Computed values

| formula | space group | case | method | remark | computed minimum vertical band gap [eV] | experimental value |
|---|---|---|---|---|---|---|
| orthorhombic ordered Sn0.5Si0.5O2 | Cmmm, No. 65 | (010) surface plane, 13.0 Å film | HSE06@PBE | - | 3.165 | - |
| trigonal ordered In0.5Ga0.5S | P-3m1, No. 164 | ultrathin sheet, 2 layers | PBE+D3(BJ) | - | 1.544 | - |
| rocksalt RbBr | Fm-3m, No. 225 | (110) surface plane, 7.4 Å film | r²SCAN+D4 | - | 4.278 | bulk RbBr (rock salt, Fm-3m): band gap 7.2 eV (mostly low-temperature values) |
| α-Ga2O3 | - | (0001) surface plane, 9.0 Å film | PBE0@PBE | - | 5.429 | bulk Ga2O3 (α (corundum), R-3c): smallest direct gap 5.3 eV |
| α-GeSe | Pnma, No. 62 | - | rev-vdW-DF2 | - | 0.876 | smallest direct gap 1.15 eV (single crystal, room-temperature absorption) |
| monoclinic Bi3SbSe2Te4 | Pm, No. 6 | ultrathin sheet, 2 layers | PBE+D3(BJ) | - | 0.520 | - |
| orthorhombic BaCO3 | Pnma, No. 62 | (001) surface plane, 13.3 Å film | HSE06@PBE | - | 4.943 | - |
| fluorite-type SrCl2 | - | (111) surface plane, 16.0 Å film | HSE06@PBE | - | 6.917 | bulk SrCl2 (Fm-3m): band gap 7.5 eV (Cl K and L2) |
| Si3N4 | - | thin (0001)-oriented layer, about 7 Å thick, with P for the outermost N | HSE06@PBE | - | 3.051 | - |
| 1T-HfSe2 | P-3m1 | sheet, 3 layers | DFT (PBE) | - | 1.476 | bulk HfSe2 (1T, P-3m1): smallest direct gap 2.02 eV (reflectivity) |
| rhombohedral ordered Mg0.25Zn0.75O | R3m, No. 160 | (11-20) surface plane, 8.1 Å film | HSEsol | - | 3.176 | Mg0.25Zn0.75O (alloy, wurtzite, P63mc): band gap 3.8 eV (film, 300 K, optical absorption) |
| monoclinic AsPTe3 | C2/m, No. 12 | ultrathin sheet, 3 layers | HSE06@PBE | - | 0.853 | - |
| trigonal Te | P3221, No. 154 | - | HSE06 hybrid DFT | - | 0.629 | band gap 0.33 eV |
| rhombohedral GaP | R-3m, No. 166 | - | PBEsol+D3+SOC | - | 1.210 | GaP (F-43m): smallest direct gap 2.78 eV (298 K, at zone centre) |
| orthorhombic ZrSiN2F2 | Fdd2, No. 43 | - | HSE06@PBE | - | 4.563 | - |
| trigonal ordered In0.5Ga0.5As0.5Sb0.5 | P3m1, No. 156 | (11-20) surface plane, 6.4 Å film | B3LYP | - | 2.014 | - |
| Si2N2O | Cmc21 | (110) surface, 18.8 Å film | PBE0@PBE | - | 6.245 | - |
| Ga5As4Sb | Imm2 | (100) surface, 8.1 Å film | PBE0@PBE | - | 2.149 | - |
| monoclinic ordered HfS1.25Se0.75 | Cm, No. 8 | ultrathin sheet, 2 layers | HSE06@PBE | - | 1.770 | - |
| InSe | R3m | sheet, 1 layer | HSE03 | - | 2.355 | bulk InSe (rhombohedral, R3m): smallest direct gap 1.35 eV |
| monoclinic KSbSe2 | P2/c, No. 13 | (001) surface plane, 18.8 Å film | DFT-LDA | - | 0.983 | - |
| WMoTe4 | C2/m | sheet, 2 layers | HSE06@PBE | - | 1.492 | - |
| Sn2S3Se | Pmc21 | sheet, 1 layer | r²SCAN+rVV10 | - | 1.422 | - |
| monoclinic ordered Sn0.4Ge0.6Se0.2Te0.8 | Cm, No. 8 | (010) surface plane, 4.2 Å film | HSE06 hybrid DFT | doubtful: the k-mesh, or the interpolation on it, may be too coarse | 1.313 | - |